Computed values

PdNiGeSi(010) slab (No. 31), 5.7 Å thick by GGA-PBE -> density of states within about 0.2 eV of the Fermi energy 0.566 states/eV per atom
IrInBi(110) slab (No. 216), 6.8 Å thick by r²SCAN (remark: doubtful: it includes the strain energy of another functional's geometry) -> surface energy 0.80 J/m2
TaWMo(100) slab (No. 107), 4.8 Å thick by GGA-PBEsol -> density of states within about 0.2 eV of the Fermi energy 1.198 states/eV per atom
In4GaP5 (No. 44) by PET-MAD-S 1.6 (machine-learned potential) -> bulk elastic modulus 66 GPa
Ga2Al2SiO8(001) slab (No. 12), 7.4 Å thick by LDA -> theoretical smallest valence-to-conduction band gap at the same k-point 1.573 eV
orthorhombic GeS, 2D sheet, number of layers: 3 by PBE0@PBE -> theoretical bandgap energy 2.83 eV; vs observed: GeS (Pnma): band gap 1.6 eV (nanostructure, 60 layers, absorption edge)
chalcopyrite CdGeAs2 (I-42d), (110) surface, 8.4 Å film by GGA-PBEsol -> surface energy 0.57 J/m2
Si2CGe(100) slab (No. 31), 8.5 Å thick by GGA-PBEsol -> surface energy 1.19 J/m2
In3GaTe2Se2(100) slab (No. 5), 8.2 Å thick by r²SCAN (remark: doubtful: the cells may differ in a second way, such as a distortion that only some of them made, so their differences needn't come from the stated change) -> VBM depth below vacuum 5.18 eV
InGaSe2 (No. 8), 2D sheet, 1L nanosheet by PBE+D3 -> theoretical smallest valence-to-conduction band gap at the same k-point 1.921 eV
Ga2PAs (No. 8), V_P^0 (site 1 of 2), 32 atoms per supercell by r²SCAN -> average outward movement of the atoms coordinating the defect site -0.164 Å, maximum host-atom displacement Δr_max 0.732 Å
LiMn2InTe4 (No. 121), V_Mn^0, 32-atom host supercell, chemical potentials taken from the elemental phases by PET-OMat-S (machine-learned potential) -> formation energy 1.02 eV